Calculated properties

| Crystal | Symmetry | System | Method | Remark | Result | measured |
|---|---|---|---|---|---|---|
| dilithium hexafluorozirconate | P-31m, no. 162 | - | DFT-r2SCAN | - | volume per atom 11.0 Å^3/atom | volume = 11.09 Å³/atom (diffraction) |
| CsCuH2S2 | P2_1/c, no. 14 | (100) surface | r2SCAN+rVV10 | perhaps lowered by a distortion | surface energy per unit area 0.17 J m⁻² | - |
| MnICl | Pmmn, no. 59 | - | r2SCAN+rVV10 | - | mass density 3.37 g/cm³; energy relative to competing phases 268 meV/atom; cohesion energy 3.05 eV atom⁻¹ | - |
| tetragonal CsN3 | I4/mcm | compare: mixture | BEEF-vdW | - | BEEF-vdW formation energy -0.158 eV atom⁻¹; formation energy uncertainty from the BEEF-vdW ensemble 0.094 eV atom⁻¹; ensemble error estimate for the energy with respect to the mixture of competing phases 49 meV/atom; ensemble probability of stability against decomposition into its competing phases 36 % | formation enthalpy = -4.7 kcal/mol (298 K) |
| Sr2TiGeO6 | Fm-3m, no. 225 | - | r2SCAN+rVV10 | - | net magnetic moment μ 0.00 μB per atom | - |
| YScAl2O6 | P2_1/m, no. 11 | - | DFT-r2SCAN | - | mass density 4.82 g/cm³; energy relative to competing phases 40 meV/atom; cohesion energy 6.82 eV atom⁻¹ | - |
| In(SO4)(OH) | Cc | - | DFT-r2SCAN | - | net magnetic moment μ 0.00 μB per atom | - |
| MgAl2S4 | Fd-3m | - | DFT-HSE06 | - | calculated minimum direct band gap 3.54 eV | MgAl2S4 (Pnma): band gap = 4.14 eV (single crystal, 300 K, optical energy gap) |
| Ca2Sc2Ru3H2 | I4/mmm, no. 139 | - | DFT-r2SCAN | - | mass density 5.71 g/cm³; energy relative to competing phases 117 meV/atom; cohesion energy 4.35 eV atom⁻¹; density of states at the Fermi level 0.37 per eV per atom | - |
| GaP with 45% InP, doped with 10^18.9 cm⁻³ Mg, grown at 1000 °C with anion share 0.65 and 10^−1 bar of hydrogen, annealed at 475 °C | - | - | r2SCAN | - | decimal logarithm of the hole number density per cubic centimetre 18.90; log10 of the compensating charge concentration in cm⁻³ 14.45; supersaturation (μ − μ_sat) -0.270 eV | - |
| TlTeF5 | Pnma, no. 62 | - | DD-r2SCANH with spin-orbit coupling | - | difference between the lowest direct and fundamental band gaps (E_dir − Eg) in DD-r2SCANH 0.33 eV | - |
| Ti(SO3)(SO4) | P3, no. 143 | - | DFT-r2SCAN | - | r2SCAN electronic dielectric constant 3.65 | - |